With MACE-MPA-0 (machine-learned potential), we obtain for Ag1 Lu1 Si1 in No. 189 a volume per atom of 19.2 Å3/atom.
With QSGW, we obtain for O3 Pb1 Pt1 in No. 63 a calculated VBM–CBM gap of 1.89 eV.
Measurements on CaPd5 (P6/mmm) find a volume of 16.15 Å³/atom (diffraction). With DFT-r2SCAN, we obtain for CaPd5 in F-43m a volume per atom of 17.2 Å3/atom.
Calculations on Ag2 Cu7 in No. 71 with DFT-HSE06 yield a density of states within about 0.2 eV of the Fermi energy of 0.260 states/eV per atom.